First-principles data

Ca2IrZnC (P4/mmm) was studied in PBEsol, where its volume equals 19.4 Å³ per atom. Within EAM (force field), Fe7Ni (Cmmm) (ε_biax = +1.2% in the (001) plane) is found to have an energy relative to the unstrained cell of 3.697 meV/atom and a mean in-plane stress, positive in tension of 4.249 GPa. La2Ru2Al2C (C2/m) was studied in PET-OMat-S (machine-learned potential), where its shear modulus (Hill average) equals 35.87 GPa, its Young's modulus (Hill average) equals 93.82 GPa, its Poisson's ratio (Hill average) equals 0.308, its longitudinal speed of sound in a polycrystal equals 4.500 km/s, its transverse speed of sound in a polycrystal equals 2.370 km/s and its elastic Debye temperature equals 289.3 K. Within SevenNet-l3i5 (machine-learned potential), UAgSn (P63/mmc) is found to have an energy of formation of 0.01 eV per atom. Cu6ZnO8 (Fm-3m) was studied in r²SCAN, where its volume equals 12.2 Å³ per atom. Within MACE-MPA-0 (machine-learned potential), Cu3PTe4 (P-43m) is found to have a lowest optical phonon at the zone centre (negative if imaginary) of 52.43 cm⁻¹. In experiments on La2NiO4 (I4/mmm), the volume is 13.52 Å³/atom (diffraction). La2NiO4 (I4/mmm) was studied in PBEsol (remark: doubtful), where its volume equals 12.9 Å³ per atom. Within r²SCAN, Mn8Co10NiPd (I4/mmm) (ε_biax = -2.4% in the (001) plane) is found to have a net moment of 1.86 μB per atom. Within r²SCAN+D3(BJ), C5H13N3O3 (P-1) (ε_biax = +2% in the (001) plane) (remark: doubtful) is found to have a mean electron mass of 7.05 electron masses. Within r²SCAN, Nb3Sb2 (R-3m) is found to have a density of states within about 0.2 eV of the Fermi level of 0.645 states/eV per atom. As measured, GeSSe (β) has a density of 3.6 g/cm³ (after shock compression). Within r²SCAN+rVV10, GeSSe (P63mc) is found to have a density of 4.758 g/cm³, a mean distance to the nearest neighbour of 2.469 Å, a lattice constant a of 3.504 Å, a lattice constant c of 12.05 Å and a mean distance from the Ge site to its 6 nearest neighbours of 2.482 Å. TaMnCo2 (P4/mmm) (↑↑ spin arrangement) was studied in PBEsol, where its lattice constant a equals 3.669 Å, its lattice constant c equals 3.553 Å, its density equals 12.28 g/cm³ and its mean distance to the nearest neighbour equals 2.554 Å. Within PBEsol, PdAgCuO4 (Imma) (ε_biax = -1% in the (001) plane) is found to have a density of states within about 0.4 eV of the Fermi level of 0.461 states/eV per atom, an energy relative to the unstrained cell of 1.070 meV/atom and a mean in-plane stress, positive in tension of -1.329 GPa. PtCu15 (P-6m2) was studied in SevenNet-l3i5 (machine-learned potential) (remark: without LO-TO splitting), where its top optical phonon equals 262 cm⁻¹. When unstrained Zn2V2O7 (C2/m) is measured, the volume is 12.71 Å³/atom (diffraction). β-Zn2V2O7 (C2/m) (-3% biaxial strain in the (001) plane) was studied in PET-OMat-S (machine-learned potential), where its volume equals 12.6 Å³ per atom. Within HISS+SOC, Ru2RhNiAl4 (P4mm) is found to have a calculated band gap of 0.00 eV.